δ-Al₃Ni₂, -3% strain along the [112̄0] axis, no transverse cell relaxation by MACE-MPA-0 (machine-learned potential) (remark: without LO-TO splitting) → top zone-centre optical mode 383 cm⁻¹
MgCu₂SnSe₄ (P4̄2m) by DFT (PBEsol) (remark: without LO-TO splitting) → top zone-centre optical mode 303 cm⁻¹
ZnAl2SeTe3 (P1), -1.5% uniaxial strain along [001] by DFT (PBEsol) (remark: without LO-TO splitting) → top zone-centre optical mode 345 cm⁻¹
hexagonal MnCoGe (P6₃/mmc) by HSE06 hybrid DFT (remark: without LO-TO splitting) → top zone-centre optical mode 269 cm⁻¹
Sc₄PdNi₂Cu (R3̄m), +1% equibiaxial strain in (101̄0) by r2SCAN meta-GGA (remark: without LO-TO splitting) → top zone-centre optical mode 259 cm⁻¹
FeCu₂Al₄ (I4/mmm) by HSE03 (remark: without LO-TO splitting) → top zone-centre optical mode 382 cm⁻¹
Ni2B (P63/mmc), on the lattice of Pt2B by PET-OMat-S (machine-learned potential) (remark: without LO-TO splitting) → top zone-centre optical mode 440 cm⁻¹
Rb₂CrBr₄ (I4/mmm) by HSE06 hybrid DFT (remark: without LO-TO splitting) → top zone-centre optical mode 227 cm⁻¹
CsNaS (P4₂/mmc) by DFT (PBEsol) (remark: without LO-TO splitting) → top zone-centre optical mode 209 cm⁻¹
alpha-As₂Te₃, +2% equibiaxial strain in (001) by HSE06+D3 (remark: without LO-TO splitting) → top zone-centre optical mode 213 cm⁻¹; vs measured: unstrained As2Te3 (alpha, monoclinic, C2/m): highest zone-centre phonon 200 cm⁻¹ (powder, 300 K, Raman spectroscopy)
BaAuIn (P6̄m2), lattice parameters set to BaPdIn values by r2SCAN meta-GGA (remark: without LO-TO splitting) → top zone-centre optical mode 159 cm⁻¹
wurtzite-kesterite Ag₂ZnSiS₄, -3% uniaxial deformation along [001] by MACE-MPA-0 (machine-learned potential) (remark: without LO-TO splitting) → top zone-centre optical mode 491 cm⁻¹